Computed values

At the PET-MAD-S 1.6 (machine-learned potential) level, C2NbTa in #174 shows a bulk modulus of 268 GPa.
At the PBEsol level, BiCd2 in #191 shows a volume of 24.8 Å³ per atom.
According to PET-MAD-S 1.6 (machine-learned potential), S4SeSn5 in #71 (+2% (001) biaxial strain) has an energy relative to the unstrained cell of 5.569 meV/atom and a mean in-plane stress, positive in tension of 1.744 GPa.
At the r2SCAN level, AlLuO7Si2 in #15 shows a volume of 11.3 Å³ per atom.
At the PBEsol level, Mn2SSe in C2/m (+0.8% uniaxial strain along [001]) shows a magnetic moment of 0.00 μB per atom.
At the PW91 level, Al2GaN4Sc in #156 (-1.5% (0001) biaxial strain) shows an electron effective mass of 1.05 electron masses.
At the PET-OMat-S (machine-learned potential) level, MnZn3 in #123 (+1.5% (100) biaxial strain) shows a volume of 13.1 Å³ per atom. Measurements on unstrained MnZn3 (Pm-3m) find a volume of 14.38 Å³/atom (diffraction).
According to PBE, CsO2Y in #194 has a hole mass (harmonic mean over directions) of 1.058 m_e.
At the PBEsol+D3(BJ) level, CdS2Zn in #156 shows an energy relative to the R3m structure of 3.01 meV/atom.
According to PBEsol, Br2MnP2V in #6 has a formation energy of -0.36 eV per atom.
According to PBEsol, FeB-type MnB in Pnma has a magnetic moment of 0.89 μB per atom. Experimentally, it has a saturation moment per atom of 0.96 μB (0 K).
According to Vashishta (force field), 3C-SiC in F-43m (-3% uniaxial strain along [110]) has an energy relative to the unstrained cell of 10.17 meV/atom and a uniaxial stress, positive in tension of -10.53 GPa.
At the PBE+D3(BJ) level, S3Sb4Se3 in #31 (-1.6% (010) biaxial strain) (remark: doubtful: the k-points may have missed a band edge, or a crossing of bands) shows an electron effective mass of 0.41 electron masses.
At the vdW-DF-cx level, Mg3O4Zn in #25 shows a formation energy of -2.51 eV per atom.
At the PBEsol level, hcp Sc in P63/mmc shows a density of states within about 0.2 eV of the Fermi level of 1.932 states/eV per atom.
At the PBEsol level, AgGeMgZn in #216 shows a volume of 17.3 Å³ per atom.
According to PBE, wurtzite HgSe has a volume of 30.9 Å³ per atom. When HgSe (F-43m) is measured, the volume is 27.98 Å³/atom (diffraction).
According to PBEsol, Cd4S2SeTe in #8 (-3% biaxial (001) strain at constant perpendicular cell length) has an electron effective mass of 0.08 electron masses.
At the r2SCAN level, Ga2InN3 in #146 (+1.6% [0001] uniaxial strain) shows a volume of 12.9 Å³ per atom.
According to PBE, CeNi4Si in #65 (+1.5% (001) biaxial strain) (remark: doubtful) has a density of states within about 0.2 eV of the Fermi level of 1.091 states/eV per atom.
At the LAK level, Sr3Mn2O8 in R-3m shows a magnetic moment of 0.31 μB per atom.
According to r2SCAN, KH2PO3Te in Cm (+2.4% uniaxial strain along [010]) has a lattice constant a of 6.618 Å, a lattice constant b of 6.601 Å, a lattice constant c of 6.405 Å, a density of 3.090 g/cm³, a mean distance to the nearest neighbour of 1.551 Å and a shortest distance from H to its first shell of neighbours of 1.015 Å.
At the RPBE level, B2 AuMg in #221 shows a volume of 18.7 Å³ per atom. In the lab, it shows a volume of 17.48 Å³/atom (diffraction).
At the PBE level, InO6ScZn3 in #160 shows a formation energy of -1.90 eV per atom.